Simulation summary

iron monoboride (FeB) in Cmcm (-1.2% (001) biaxial strain) was studied in r²SCAN, where its density of states N(E) averaged over approximately EF ± 0.2 eV equals 0.471 states/eV per atom, its mean Fermi speed equals 3.930 10⁵ m/s, its spin polarization near the Fermi level equals -48.41 %, its max. atomic spin moment ms equals 1.991 Bohr magnetons, its strain energy Es equals 3.800 meV/atom and its direction-averaged in-plane stress σip (positive for tension) equals -6.176 GPa. Experiment gives unstrained FeB (Pnma) an ordered moment of 1.1 μB (for Fe, 4 K, magnetisation).
Within GGA-PBEsol, delafossite YCuO2 in R-3m is found to have a cell length a of 3.512 Å, a c-axis lattice parameter of 16.93 Å, a density of 5.081 g/cm^3, an average nearest-neighbor distance ⟨dNN⟩ of 1.922 Å, a shortest Cu nearest-neighbour distance of 1.806 Å and a longest Cu–X distance (X = first-shell neighbor) of 1.806 Å. In the lab, it shows a = 3.533, c = 17.136 Å (delafossite).
Fe2YSiP in I4mm was studied in GGA-PBEsol, where its second-order elastic constant C33 equals 254.7 GPa, its second-order elastic constant C44 equals 122.0 GPa, its ν_VRH equals 0.223, its isotropic aggregate VP equals 7.171 km s⁻¹, its transverse wave speed cT in a polycrystalline solid equals 4.282 km s⁻¹ and its Debye temperature (elastic) equals 587.1 K.
Au2SiS3 in Cc was studied in GGA-PBEsol, where its hole effective mass (harmonic mean over directions) equals 0.571 m0, its Voigt–Reuss–Hill shear modulus equals 13.44 GPa, its E_Hill equals 32.91 GPa, its ν_VRH equals 0.225 and its isotropic aggregate VP equals 2.344 km s⁻¹.
SrCaMnSeO6 in I-4 was studied in HSE (remark: not the ground state), where its calculated Eg equals 0.00 eV.
Within MACE-MPA-0 (machine-learned potential), MgSrO2 in P4/nmm is found to have an E_f of -2.75 eV per atom.
Within LMBJ, B6AsP3Sb2 in P1 is found to have a calculated minimum vertical band gap of 1.374 eV.
Within SCAN, SnLa3O in Pm-3m is found to have a density of states N(E) averaged over approximately EF ± 0.2 eV of 0.855 states/eV per atom.
AlScPAs in R3m (+1% (11-20) biaxial strain) was studied in DFT-LDA, where its strain energy Es equals 1.676 meV/atom and its direction-averaged in-plane stress σip (positive for tension) equals 1.158 GPa.
Within OFR2, Y2RuAl in P4/mmm is found to have a density of states N(E) averaged over approximately EF ± 0.2 eV of 0.513 states/eV per atom and a mean Fermi speed of 4.918 10⁵ m/s.
In7Sb2 in P-31m was studied in HSE, where its calculated Eg equals 0.00 eV.
AlAu2Cd in P4/mmm was studied in MACE-MPA-0 (machine-learned potential) (remark: doubtful: it relaxed to a cell whose proportions differ from the given one's by over 8%), where its second-order elastic constant C44 equals 29.59 GPa, its ν_VRH equals 0.449, its isotropic aggregate VP equals 3.069 km s⁻¹, its transverse wave speed cT in a polycrystalline solid equals 0.936 km s⁻¹ and its Debye temperature (elastic) equals 121.0 K.
NiMg5O6 in C2/m was studied in PBEsol+DMFT, where its largest screened d-shell local moment in the paramagnetic phase equals 1.884 Bohr magnetons and its largest instantaneous d-electron local moment equals 1.913 Bohr magnetons.
Within SCAN+rVV10, layered LiCoO2 in R-3m (+3.6% uniaxial strain along [1-100], other dimensions held) is found to have a calculated minimum vertical band gap of 2.280 eV.
Within GGA-PBEsol, PbGeSTe in Cm is found to have a hole effective mass (harmonic mean over directions) of 0.130 m0.
Ga3InP2Sb2 in P-4m2 (-1% (001) biaxial strain) was studied in r²SCAN, where its strain energy Es equals 1.688 meV/atom and its direction-averaged in-plane stress σip (positive for tension) equals -1.064 GPa.
Within GGA-PBEsol, CuPt2LaSi2 in P-3m1 is found to have an E_f of -0.86 eV per atom.
HfTiN2 in R-3m was studied in GGA-PBEsol, where its phonon-limited basal-plane resistivity at 300 K equals 16.26 μΩ·cm, its ρph(300 K) along c equals 17.91 μΩ·cm, its λe-ph equals 0.689 and its mean free path le of conduction electrons at 300 K equals 4.328 nm.
Al5Ru3 in Cmm2 was studied in DFT-LDA, where its density of states N(E) averaged over approximately EF ± 0.2 eV equals 0.308 states/eV per atom.
Ni3Ti2ZrSi3 in P3m1 was studied in SCAN+rVV10, where its volume equals 14.7 A^3/atom.
CdMg5O6 in P2/m was studied in GGA-PBEsol, where its E_f equals -2.49 eV per atom.
Within HSE, GeSi5N8 in F-43m (-1.6% uniaxial strain along [111]) is found to have a calculated minimum vertical band gap of 4.645 eV, a strain energy Es of 5.136 meV/atom and an applied uniaxial stress (σ > 0 for tension) of -12.26 GPa.
Sn3ScC3N in Pm was studied in GGA-PBEsol, where its K0 equals 135 GPa.
Within TASK, Cd4SeTe3 in Pm is found to have a calculated minimum vertical band gap of 1.712 eV.
Within HSE, ZrCa6Se8 in Fm-3m (P = 4 GPa) is found to have a volume of 25.3 A^3/atom.
Within HSEsol, TaIr7 in Fm-3m is found to have a calculated Eg of 0.00 eV.
Within DFT-LDA, CuMoTi2 in Fm-3m is found to have a volume of 14.1 A^3/atom.
Zn2Pd3Mg3 in Immm was studied in r2SCAN+rVV10, where its volume equals 15.2 A^3/atom.
8H-silicon carbide in P6_3mc (ε_biax = +1% in the (0001) plane, all other strains zero) was studied in Tersoff (force field), where its strain energy Es equals 3.809 meV/atom and its direction-averaged in-plane stress σip (positive for tension) equals 5.917 GPa.
Within r2SCAN+D3(BJ)-ATM, Ca5MgS6 in C2/m is found to have a volume of 21.9 A^3/atom.
Within MACE-MPA-0+D3(BJ) (machine-learned potential), AuPSeS in P1 is found to have a K0 of 37 GPa.
Within DFT-LDA, Heusler AlCo2Ti (+1% uniaxial deformation along [110]) is found to have a density of states N(E) averaged over approximately EF ± 0.2 eV of 0.747 states/eV per atom, a mean Fermi speed of 2.513 10⁵ m/s, a spin polarization near the Fermi level of 23.99 % and a max. atomic spin moment ms of 0.402 Bohr magnetons. In experiments on unstrained AlCo2Ti (Fm-3m), the ordered moment is 0.35 μB (for Co).